DFT results

Compound & Symmetry & Case & Functional & Remark & Result & expt. \\
\hline
MgAlCrO4 & Imma & - & r2SCAN & - & atomic volume 10 Å3/atom & - \\
Na2MgSnTe4 & I-42m & - & HSE06 & - & calculated energy gap 1.3 eV & - \\
Ti4RuHg & P4/mmm & - & r2SCAN & - & shear modulus 66 GPa; E 169 GPa & - \\
silver indium aluminum selenide AgInAl4Se8 & C2 & - & r2SCAN & - & compression modulus 38 GPa & - \\
zincblende gallium(III) nitride & F-43m & - & HSE06 & - & valence-band Nv*K* at the HSE06 level 4.0; smallest eigenvalue of the HSE06 hole effective mass tensor 0.96 m_e; mh* in the heaviest direction (HSE06) 0.96 m_e; min[E_VB1(k) − E_VB2(k)] for the top two valence bands near the VBM (HSE06) 0.00 eV; assured valence-band Fermi surface complexity factor Nv*K* from HSE06 4.0; assured HSE06 hole DOS effective mass 2.42 m_e & - \\
Fe7Ni & Im-3m & - & r2SCAN & - & particle elongation (Gibbs–Wulff construction) 1; flatness of the minimum-surface-energy crystal shape 1; surface energy weighted by Wulff facet area fractions 2.576 J/m^2; E_f of a 5 nm nanoparticle 0.184 eV per atom; equilibrium morphology sphericity 0.98 & - \\
gadolinium zirconium nitride Gd2Zr2N3 & C2/m & - & r2SCAN & - & ΔHf -1.6 eV per atom & - \\
L12 CoNi3 & - & - & r2SCAN & - & compression modulus 213 GPa & - \\
Fe-Bi compound FeBi2 & I4/mcm & - & r2SCAN & - & atomic volume 24 Å3/atom & - \\
silver zinc indium sulfide Ag2ZnIn2S5 & C2 & (1 1 0) surface plane & r2SCAN & may be polar & surface energy γ 0.5 J/m^2 & - \\
cubic Laves phase HfNi2(3 1 1) surface & - & - & r2SCAN & - & r2SCAN E_ads(NH3, molecular) -1.44 eV & - \\
SnBr4 & P21/c & Se on Br's site & r²SCAN+rVV10, against HSE06's band edges & - & depth ΔE of the deepest defect level from the closer of Ec and Ev 1.51 eV; defect donor level below the conduction band edge 2.61 eV; dopant acceptor ionization energy EA − EV 2.14 eV & - \\
Ti-Ta-Nb compound Ti4Ta2Nb5 & P-1 & - & r2SCAN & - & shear modulus 32 GPa; E 90 GPa & - \\
ruthenium silicide Ru3Si & P4/mmm & - & RPA on RPBE's orbitals, for r²SCAN's lowest face & - & RPA surface energy 2.51 J/m^2 & - \\
hafnium cobalt silicide Hf2CoSi2 & C2/m & - & r2SCAN & - & ΔHf -0.8 eV per atom & - \\
Ba-Mg-In compound BaMg9In3 & C2/m & - & r2SCAN & - & calculated energy gap 0.0 eV & - \\
CaSO4 & Cmcm & - & r2SCAN & - & ΔHf -2.4 eV per atom & formation enthalpy = -1434.1 kJ/mol (orthorhombic, 298 K) \\
Mg4ZnO5 & C2/m & - & a hybrid's calculation of manganese's light (HSE06 ΔSCF on r²SCAN+U's structure, scaled to measurement) & - & Mn²⁺ emission energy 1.65 eV & - \\
chalcopyrite copper indium telluride & - & - & r²SCAN+rVV10 & - & hydrogenic donor ionization energy ED 3.7 meV; orbit radius of a donor electron in the hydrogenic model 140.5 Å; static dielectric constant for point-charge screening 14.0 & - \\
CdGaSbTe & R3m & Na interstitial defect & a hydrogen-like model (on r²SCAN+rVV10's band mass) & a hydrogen-like estimate & defect donor level below the conduction band edge 0.00 eV; depth ΔE of the deepest defect level from the closer of Ec and Ev 0.00 eV & - \\
CaAl2As2O7 & R32 & - & r2SCAN & - & ΔHf -2.5 eV per atom & - \\
potassium lithium telluride KLiTe & P4/nmm & - & TDDFT on the F centre (PBE0, in an embedded cluster) & - & mean F-center absorption energy (TDDFT) 2.19 eV; lowest F-center absorption energy (TDDFT) 2.053 eV; F-center band splitting (TDDFT) 0.20 eV & - \\
Ba3Au3Zn & Imm2 & - & r2SCAN & - & atomic volume 32 Å3/atom & - \\
CuPO3(11-20) surface & R-3 & - & the study of adsorption in HSE06 (starting from r²SCAN's structures) & - & H adsorption energy (HSE06) 0.60 eV & - \\